Computed values

According to HSE06@PBE, CdZn2S2Se(100) [I-4m2] (7.9 Å thick film) has an ionisation energy of 6.53 eV. At the HSE06@PBE level, a sheet of BiSbSeTe2 [C2/m] (1-layer-thick film) shows an ionisation energy of 5.26 eV. At the HSE06 hybrid DFT level, the (100) surface of SiSn [Pmm2] (10.7 Å film, hydrogen-capped) shows an ionisation energy of 4.88 eV. According to DFT (PBE), chalcopyrite copper indium selenide(110) (4.1 Å thick film) has an ionisation energy of 5.26 eV. Experiment gives CuInSe2 (I-42d) an ionisation energy of 5.65 eV (single crystal, (011) face, photoelectron spectroscopy). According to HSE06@PBE, GaAl3N4(010) [Cm] (4.7 Å thick film) has an ionisation energy of 6.29 eV. According to DFT-LDA, SnGe2SeTe2(010) [Cm] (10.4 Å thick film) has an ionisation energy of 4.70 eV. According to HSE06 hybrid DFT, Al5P3As2(11-20) [R3m] (4.0 Å thick film) has an ionisation energy of 6.37 eV. According to PBE+D3(BJ), wurtzite-derived zinc silicon nitride(100) (5.3 Å thick film) has an ionisation energy of 5.34 eV. According to HSE06@PBE, tetragonal yttrium oxide fluoride(100) (7.6 Å thick film) has an ionisation energy of 6.56 eV. According to RPBE, B2AsSb(11-20) [R3m] (7.1 Å thick film) has an ionisation energy of 4.72 eV. At the HSEsol level, a Cd dopant on an In site in a sheet of indium(II) telluride (InTe) (1 of 18 replaced) (remark: doubtful) shows an ionisation energy of 5.56 eV. According to r2SCAN meta-GGA, the (110) surface of zinc-blende GaSb [F-43m] (8.6 Å film) has an ionisation energy of 4.74 eV. In experiments on it, the ionisation energy is 4.79 eV (single crystal, (110) face, 1x1 surface). At the HSE06@PBE level, MgZnO2(100) [Pmn21] (4.9 Å thick film) shows an ionisation energy of 7.12 eV. According to DFT (PBEsol), CdAs(010) [Pbca] (7.8 Å thick film) has an ionisation energy of 4.61 eV. According to DFT (PBE), zinc-blende boron monophosphide(110) (8.0 Å thick film) has an ionisation energy of 5.69 eV. At the DFT (PBE) level, Ga2AlAs3(11-20) [P3m1] (6.1 Å thick film) shows an ionisation energy of 5.14 eV. At the DFT (PBE) level, the (100) surface of AlH3 [Pnnm] (8.1 Å film) shows an ionisation energy of 5.51 eV. At the DFT (PBEsol) level, GaVC2(11-20) [P63mc] (6.6 Å thick film) shows an ionisation energy of 4.62 eV. At the HSEsol level, GaAlN2(11-20) [R3m] (7.8 Å thick film) shows an ionisation energy of 6.43 eV. According to DFT (PBE), a sheet of lead monoxide (PbO) has an ionisation energy of 4.52 eV. At the PBE+D3(BJ) level, a sheet of BiSbTe3 [P21/m] (2-layer) shows an ionisation energy of 4.81 eV. According to HSE06@PBE, a sheet of HfSSe [P21/m] (1-layer-thick film) has an ionisation energy of 6.33 eV. According to RPBE, the (11-20) surface of Zn2SSe [P3m1] (5.9 Å film) has an ionisation energy of 5.99 eV. According to PW91, Ge3Si(10-10) [P63mc] (7.0 Å layer with hydrogen surface passivation) has an ionisation energy of 4.65 eV. At the PBE+D3(BJ) level, a sheet of titanium(IV) sulfide (TiS2) [P63/mmc] (2-layer) shows an ionisation energy of 6.48 eV. According to DFT-LDA, α-tin(II) sulfide(010) (8.0 Å thick film) has an ionisation energy of 5.20 eV. In the lab, SnS (Pnma) shows an ionisation energy of 4.71 eV (single crystal, 300 K, XPS). At the HSE06@PBE level, a sheet of 3R-molybdenum(IV) sulfide [R3m] (3-layer) (remark: doubtful) shows an ionisation energy of 5.49 eV. Experiment gives MoS2 (2H monolayer, P63/mmc) an ionisation energy of 6.02 eV (monolayer, UPS). According to DFT (PBE), WSiC2(11-20) [R3m] (6.2 Å thick film) has an ionisation energy of 4.67 eV. At the HSEsol level, a Se dopant on an I site in a sheet of Sb2S2BrI (Se doping level: 25%) (remark: doubtful) shows an ionisation energy of 5.86 eV. According to DFT (PBE), Pt3NiS4(110) [Pmmm] (12.0 Å thick film) has an ionisation energy of 5.36 eV. According to revPBE+D3(BJ), In2AsSb(11-20) [P3m1] (4.5 Å thick film) has an ionisation energy of 5.09 eV. At the HSE06@PBE level, HgZnS2(11-20) [P3m1] (5.9 Å thick film) shows an ionisation energy of 6.65 eV.